DFT results

AlIn2TlF6 [P-1]; hybrid DFT (HSE06); computed direct gap E_g^dir 3.18 eV; bandgap calculated with spin–orbit coupling (SOC) 2.74 eV; computed lowest direct energy gap with spin–orbit effects 3.05 eV
Ba2NF [Fd-3m]; DFT (r2SCAN); computed direct gap E_g^dir 1.02 eV
Ce2CaS2F4 [I4/mmm]; hybrid DFT (HSE06); computed direct gap E_g^dir 2.19 eV
Mn2TlCs3Cl8 [P-3m1]; hybrid DFT (HSE06); computed direct gap E_g^dir 4.96 eV; bandgap calculated with spin–orbit coupling (SOC) 4.63 eV
rock-salt potassium fluoride; GW (G0W0 from r2SCAN); computed direct gap E_g^dir 10.66 eV; quasiparticle weight at the valence band maximum 0.80; Z_CBM 0.90; vs expt.: optical gap 9.8 eV (lowest absorption peak)
Nb2PaCaO8 [I-4]; hybrid DFT (HSE06); computed direct gap E_g^dir 2.06 eV
PbVP2O8 [C2/m]; hybrid DFT (HSE06); computed direct gap E_g^dir 3.02 eV; bandgap calculated with spin–orbit coupling (SOC) 2.98 eV
Cs4OBr2 [I4/mmm]; r2SCAN+rVV10; computed direct gap E_g^dir 0.88 eV
V4O7F5 [P1]; hybrid DFT (HSE06); computed direct gap E_g^dir 2.68 eV
C5H8LiNO4 [P1]; hybrid DFT (HSE06); computed direct gap E_g^dir 6.86 eV; bandgap calculated with spin–orbit coupling (SOC) 6.84 eV
C22H20N2O18U2 [P-1]; hybrid DFT (HSE06); computed direct gap E_g^dir 3.34 eV; bandgap calculated with spin–orbit coupling (SOC) 3.27 eV; computed lowest direct energy gap with spin–orbit effects 3.32 eV
hexagonal perovskite rubidium nickel chloride; hybrid DFT (HSE06); computed direct gap E_g^dir 4.45 eV
BiMnCs [P4/nmm]; hybrid DFT (HSE06); computed direct gap E_g^dir 1.27 eV
U2LiO6 [Pnn2]; hybrid DFT (HSE06); computed direct gap E_g^dir 2.96 eV
Zr6MnCsI14 [Cmce]; hybrid DFT (HSE06); computed direct gap E_g^dir 1.68 eV; bandgap calculated with spin–orbit coupling (SOC) 1.60 eV; computed lowest direct energy gap with spin–orbit effects 1.66 eV
BiLaOTe2 [P4/nmm]; hybrid DFT (HSE06); computed direct gap E_g^dir 0.93 eV; bandgap calculated with spin–orbit coupling (SOC) 0.35 eV; computed lowest direct energy gap with spin–orbit effects 0.35 eV